First-principles data

Crystal & Symmetry & System & Functional & Volume [Å³ per atom] & measured \\
\hline
Fe$_{2}$CoPd$_{2}$Ni & Amm2, no. 38 & -1.5% uniaxial strain parallel to [010] & EAM (force field) & 12.7 & - \\
ScLuAl$_{2}$O$_{6}$ & P2$_{1}$/c, no. 14 & - & SCAN & 11.0 & - \\
Ge2SeTe & Cm & Cm order with 39% unlike pairs & DFT-r2SCAN & 25.9 & - \\
Ga$_{5}$Al$_{3}$Sb$_{3}$As$_{5}$ & P3m1, no. 156 & - & DFT (LDA) & 24.4 & - \\
orthorhombic tin selenide & Pnma, no. 62 & - & rev-vdW-DF2 & 27.4 & SnSe (Fm-3m): volume = 27.27 Å³/atom (diffraction) \\
Hf$_{2}$WMo$_{3}$N$_{6}$ & P3m1, no. 156 & -1.6% uniaxial strain parallel to [0001] & DFT-PBEsol & 10.3 & - \\
NaCl-type cesium iodide & - & biaxially strained by +1.5% in the (001) plane & PBE+D3(BJ)+SOC & 58.6 & unstrained CsI (Pm-3m): volume = 47.62 Å³/atom (diffraction) \\
WSbBr & P$\bar{6}$m2, no. 187 & - & rev-vdW-DF2 & 22.2 & - \\